First-principles data

Li2CoCrO4 [#166] by r2SCAN+U → calculated E_gap 2.46 eV
Li2CoSn5 [I-42d] by r2SCAN → density 5.60 g/cc, energy relative to competing phases 171 meV/atom, cohesive energy 3.02 eV/atom, electronic density of states at the Fermi level N(E_F) 0.13 per eV per atom
Mg9SiSb2N2 [P-3m1] by r2SCAN+rVV10 → bulk elastic modulus 71 GPa
Be2AsP3 [#44] by r2SCAN → formation enthalpy -0.29 eV/atom
Sc2BiTe [#57], (010) face by r2SCAN → surface formation energy 0.75 J m⁻²
BaV2O2F8 [P-1] by HSE06 → calculated E_gap 5.65 eV
CoNi [Pmma] by PBEsol+DMFT at 600 K with a fixed double counting, paramagnetic → gap in the paramagnetic DMFT spectral function 0.0 eV, effective mass enhancement from dynamical mean-field theory 2.37, coefficient of the T-linear electronic heat capacity per formula unit in DMFT 48.8 mJ/(mol K²), largest DMFT instantaneous on-site magnetic moment (z component) 1.68 μB, maximum persistent local magnetic moment along one axis in the paramagnetic state (DMFT) 1.04 μB
MnFeBO4 [#62] by r2SCAN+U → FM stabilisation energy against the most favourable competing order -107 meV per magnetic atom
BiMnRhSe4 [#160] by r2SCAN+rVV10 (remark: without spin-orbit coupling) → calculated E_gap 0.13 eV
TiMoPt2 [#51] by r2SCAN → cell volume per atom 15.2 A^3/atom
zinc tin antimonide (ZnSnSb2) [#51] by r2SCAN+rVV10 → bulk elastic modulus 49 GPa; vs observed: ZnSnSb2 (I-42d): bulk modulus = 52.6 GPa (polycrystal, from pulse-echo speeds of sound extrapolated to zero porosity)
Ba5C2F2 [#8] by r2SCAN → formation enthalpy -1.38 eV/atom
Ir4Si3 [I4/mmm] by r2SCAN → density 15.07 g/cc, energy relative to competing phases 348 meV/atom, cohesive energy 6.42 eV/atom, electronic density of states at the Fermi level N(E_F) 0.51 per eV per atom
Na2TcPb [#187] by r2SCAN → density 5.81 g/cc, energy relative to competing phases 65 meV/atom, cohesive energy 2.93 eV/atom, electronic density of states at the Fermi level N(E_F) 0.53 per eV per atom
InRuO4 [#13] by r2SCAN → G 75 GPa, modulus of elasticity 199 GPa
LiBa4OsO4(BO3)2 [#121] by HSE06 → calculated minimum direct band gap 2.49 eV
cadmium telluride (CdTe) [#62], (031) face by r2SCAN+rVV10 → surface formation energy 0.32 J m⁻²
NbAl2C3 [R-3m] by r2SCAN+rVV10 → density 4.48 g/cc, energy relative to competing phases 257 meV/atom, cohesive energy 6.33 eV/atom, electronic density of states at the Fermi level N(E_F) 0.07 per eV per atom
MnTiTe2 [#164] by r2SCAN → cell volume per atom 24.1 A^3/atom
Zr2WN4 [#176] by HSE06 → total magnetic moment per atom 0.00 μB per atom
La2CoSb3 [#99] by r2SCAN+rVV10 → cell volume per atom 27.9 A^3/atom
CuCoGeO4 [#74], transition: Néel by HSE06 fit to orders → Curie-Weiss temperature from HSE06 energy mapping 1 K
Sr2Y2O5 [Pbam] by r2SCAN → total magnetic moment per atom 0.00 μB per atom
LaCd2 [#191] by r2SCAN → bulk elastic modulus 47 GPa
Ba2BiCoO5 [#33] by r2SCAN+U → formation enthalpy -2.10 eV/atom
CoTaO4 [#14] by r2SCAN+U+rVV10 → density 7.74 g/cc
B2 VTc by r2SCAN → bulk elastic modulus 273 GPa
V2SiO4 [#62], double counting: following, bands: pbesol, kelvin: 600 by PBEsol+DMFT at 600 K → proportion of states on the magnetic ions at the poorer edge of the DMFT band gap, defined as 0 if the gap is absent or set by a broad band 0.00 %
FeCuC [#156] by r2SCAN → cell volume per atom 10.8 A^3/atom
Fe2Ni2PdAs4 [P21/m] by r2SCAN+rVV10 → maximum local magnetic moment 2.88 μB, saturation magnetic polarisation J_s 0.00 T, unsigned degree of spin polarisation at E_F 0.00 %, FM stabilisation energy against the most favourable competing order -16 meV per magnetic atom
InVO4 [P-1], (010) surface by r2SCAN → surface formation energy 0.64 J m⁻²
silver difluoride (AgF2) [#64] by r2SCAN → G 20 GPa, modulus of elasticity 54 GPa